* Li₈Hg₃ intermetallic (space group R3̄m, no. 166): r²SCAN reflectivity at 450 nm 88 %, reflectivity at 550 nm 90 %, reflectivity at 633 nm 90 %, reflectivity at 650 nm 90 %
* Mg₂Pd₅Sn intermetallic (space group Pbam, no. 55): r²SCAN Fermi-level DOS including spin-orbit effects 0.20 per eV per atom
* Eu₂PdH₄ (europium palladium hydride) (space group Pnma, no. 62): r2SCAN shifted to the HSE06 gap calculated absorption onset energy minus bandgap 0.26 eV, direct absorption onset at α = 10 μm⁻¹ 2.01 eV, direct absorption coefficient at 589 nm 19 per μm, theoretical maximum power conversion efficiency of a 0.5 μm thick solar cell from direct absorption 20.8 %
* Ru₂AlSi (ruthenium aluminum silicide) (space group P4/mmm, no. 123): r²SCAN reflectivity at 450 nm 39 %, reflectivity at 550 nm 32 %, reflectivity at 633 nm 22 %, reflectivity at 650 nm 20 %
* C₉H₁₉O₅P (space group P1̄, no. 2): r2SCAN+rVV10 volume 7.5 A^3/atom
* La3AtO7 (space group Cmcm): r²SCAN effective mass of electrons along the crystallographic c axis 0.63 mₑ, electron effective mass along the b axis 14 mₑ, electron effective mass along a 21 mₑ
* Sc₄RhInGa₂ intermetallic (space group R3̄m, no. 166): r²SCAN lightness in the CIE L*a*b* color space 73, CIE a* 2, CIELAB b* -1, chroma (C*ab) 2
* Sc4Mg3Sn (space group R-3m): r²SCAN Fermi-level DOS including spin-orbit effects 0.68 per eV per atom
* cubic Laves phase ScCo₂: r²SCAN ΔEf -0.28 eV atom⁻¹ [measured: formation enthalpy -97.49 kJ/mol (powder, direct synthesis calorimetry)]
* Pd₄InSn intermetallic (space group C2/m, no. 12): r²SCAN mean net atomic charge of Pd from Bader analysis -0.38 e, mean net atomic charge of In from Bader analysis 0.78 e, mean net atomic charge of Sn from Bader analysis 0.73 e
* CoO(SO₄) (space group C2/c, no. 15): r2SCAN+U mean net atomic charge of Co from Bader analysis 1.83 e, mean net atomic charge of S from Bader analysis 4.08 e, mean net atomic charge of O from Bader analysis -1.18 e
* YPuBr₅ (yttrium plutonium bromide) (space group P2₁/m, no. 11): r2SCAN+rVV10 average Bader volume of Y 15.5 Å³, average Bader volume of Pu 22.7 Å³, average Bader volume of Br 33.8 Å³